Calculated properties

Formula; Space group; Case; Functional; Remark; Result; measured
Ba3W2O9; R-3m; -; r2SCAN; -; "G_Hill 61.48 GPa; Young's modulus E in the Hill approximation 155.6 GPa; elastic stiffness coefficient c11 223.2 GPa; elastic stiffness coefficient c12 73.44 GPa; elastic stiffness coefficient c13 61.52 GPa"; -
Nb3VAs4Te4; C2; pressurized to 6 GPa; r2SCAN; -; "a-axis lattice constant 6.392 Å; length of lattice vector b 12.66 Å; cell length c 6.395 Å; mass density 7.907 g cm⁻³; mean distance to the closest neighbouring atom 2.695 Å; shortest V–X distance (X in the first shell) 2.711 Å"; -
Co6CuAu; P2/m; -; r2SCAN; -; average nearest-neighbor distance at the 12-coordinate Co site 2.559 Å; -
NaLiZnTe2; P3m1; -; RPA@r2SCAN; -; ΔE_f -0.95 eV/atom; -
CsMg3ZnPAs2; Pmm2; ε_biax = -1% in the (010) plane; SCAN0; -; theoretical energy gap 2.55 eV; -
delafossite CuAlO2; R-3m; +2% [0001] uniaxial strain, lateral dimensions fixed; r2SCAN; doubtful: two programs disagree under PBEsol; directional harmonic mean hole mass ⟨1/m_h*⟩⁻¹ 2.026 m_e; unstrained CuAlO2 (delafossite 3R, R-3m): hole mass 0.9 m_e (single crystal, in the basal plane, 300 K, ARPES)
ScHI2; R3m; -; r2SCAN+D3(BJ); -; theoretical minimum direct band gap 2.621 eV; -
ordered BaIrAl3.5In0.5; P2/m; -; PBEsol; doubtful; electronic density of states near the Fermi level (within about 0.4 eV) 0.335 states/eV per atom; -
Pb2AlTaO6; Fm-3m; -; LDA; -; average volume per atom 11.7 Å^3/atom; -
CH4N2O; Pnma; pressurized to 6 GPa; HSE06+D3; -; theoretical energy gap 6.52 eV; -
AgZnAlSe3; Cc; -; HSE06; -; theoretical energy gap 1.69 eV; -
ordered Mg0.25Zn0.75Se0.25Te0.75; R3m; in the unit cell of MgCd3SeTe3; PBEsol; -; m_e* 0.07 m_e; -
LuBiO3; R3c; -; PBEsol+D3(BJ); -; bulk modulus 124 GPa; -
HfFeAl5; P4/mmm; -3.6% biaxial strain in the (110) plane, other dimensions held; HSE06; -; theoretical energy gap 0.00 eV; -
Nb2MoO8; Cmm2; -; CHGNet 0.3.0 (machine-learned potential); -; average volume per atom 14.7 Å^3/atom; -
Cd5ZnS4TeSe; Pm; -; PET-MAD-S 1.6 (machine-learned potential); -; ΔE_f -0.77 eV/atom; -
V3GeN2; P63/mmc; -; SOGGA11; -; average volume per atom 11.0 Å^3/atom; -
Al2CuAgO4; P-6m2; -; r2SCAN; doubtful; directional harmonic mean hole mass ⟨1/m_h*⟩⁻¹ 6.457 m_e; -
Mn3Se4; Fd-3m; in the unit cell of Ni3Se4; SevenNet-0 (machine-learned potential); -; "polycrystalline longitudinal sound velocity 4.064 km s⁻¹; transverse elastic wave velocity in the polycrystal 1.990 km s⁻¹; Θ_D (elastic) 255.7 K"; -
Ni3ZnO7; R-3; ε_biax = +2% in the (0001) plane; PBEsol; -; average volume per atom 10.2 Å^3/atom; -
SrHOF; P63mc; -; ωB97X; -; theoretical energy gap 11.24 eV; -
MgHgZnS3; P3m1; -; PET-OMAD-S+D3(BJ) (machine-learned potential); -; "G_Hill 19.13 GPa; Young's modulus E in the Hill approximation 52.37 GPa; elastic stiffness coefficient c11 96.08 GPa; elastic stiffness coefficient c12 53.19 GPa; elastic stiffness coefficient c13 47.88 GPa; elastic stiffness coefficient c33 110.3 GPa"; -
Ta3SBr7; Cm; -; HSE06+D3(BJ); -; "theoretical minimum direct band gap 1.613 eV; median of the energy distribution of optical transitions 6.480 eV"; -
SnSb2Te4; R-3m; -; HSE06; -; theoretical minimum direct band gap 0.498 eV; -